Calculated properties

At the HSE06@PBE level, La5AlO9 (P3m1) shows a calculated electronic band gap of 3.88 eV. According to HSE06@PBE, NaO8Ta3 (Pmmn) (under uniaxial strain of +2.4% in the [010] direction, other dimensions fixed) has a calculated electronic band gap of 5.07 eV. At the GW (G₀W₀@PBE) level, MoS4Sn (P-6m2) (+1% equibiaxial strain in (0001)) shows a calculated electronic band gap of 0.40 eV. At the PBE+D3(BJ) level, Hf2I3P3 (Pm) shows a calculated electronic band gap of 0.00 eV. At the LDA level, I2MoP2W (Pmc21) (at 4 gigapascals) shows a calculated electronic band gap of 0.00 eV. According to PBEsol, ThRh3 (Pm-3m) has a calculated electronic band gap of 0.00 eV. Measurements on ThRh3 (Pm-3m) find a band gap of 0 eV (AuCu3 type, metallic, no gap). According to r2SCAN, AlBAs2 (I212121) (-2% uniaxial strain along [001]) has a calculated electronic band gap of 1.00 eV. According to LDA (VWN), Cl2OTi (P4/mmm) has a calculated electronic band gap of 1.11 eV. At the PBEsol level, Cd2Mg2Se3Te (P3m1) (+1.2% equibiaxial strain in (0001)) shows a calculated electronic band gap of 0.84 eV. At the PBE level, open-framework Si (Si24) shows a calculated electronic band gap of 0.51 eV. When it is measured, the band gap is 1.29 eV (powder, optical absorption edge). At the WC level, InGa3Al2As6 (Cm) shows a calculated electronic band gap of 0.52 eV. According to HSE06@PBE, alpha-N4Si3 (+0.5% equibiaxial strain in (0001)) has a calculated electronic band gap of 6.03 eV. As measured, unstrained N4Si3 (P31c) has an optical gap of 5.6 eV (powder, diffuse reflectance edge). At the GW (G₀W₀@LDA) level, cubic Br3CsPb shows a calculated electronic band gap of 2.48 eV. At the TPSS level, InAlSb2 (Pmc21) shows a calculated electronic band gap of 0.70 eV. At the r2SCANh level, InN shows a calculated electronic band gap of 0.68 eV. Experimentally, InN (P63mc) has a band gap of 0.7 eV (approximate). At the MS2 level, BP (P63/mmc) (remark: doubtful: the gap is so narrow that the bands may be crossed or inverted) shows a calculated electronic band gap of 0.12 eV. When BP (F-43m) is measured, the band gap is 2.0 eV (300 K). According to PBE, Ag2NiSn (F-43m) has a calculated electronic band gap of 0.00 eV. At the GW (G₀W₀@PBEsol) level, Mo3S4Te4W (Pm) shows a calculated electronic band gap of 0.88 eV. At the HSE06@PBE level, Bi2ClIS2 (Pmn21) shows a calculated electronic band gap of 2.57 eV. According to r2SCAN+rVV10, TiS2 (P-3m1) (-1.5% biaxial strain in the (0001) plane) has a calculated electronic band gap of 0.00 eV. In the lab, unstrained TiS2 (P-3m1) shows a band gap of 0.2 eV (approximate, degenerate semiconductor). According to PBEsol, a sheet of Al6TeSe3S2 has a calculated electronic band gap of 1.94 eV. At the PBEsol level, Al5P3As2 (R3m) (+4.5% biaxial strain in the (0001) plane, other dimensions held) shows a calculated electronic band gap of 1.32 eV. According to HSE06@PBE, AlB2N4Y (P3m1) has a calculated electronic band gap of 1.38 eV. At the GW (G₀W₀@PBE) level, ordered Hf0.5Zr0.5O2 (Pc) shows a calculated electronic band gap of 5.47 eV.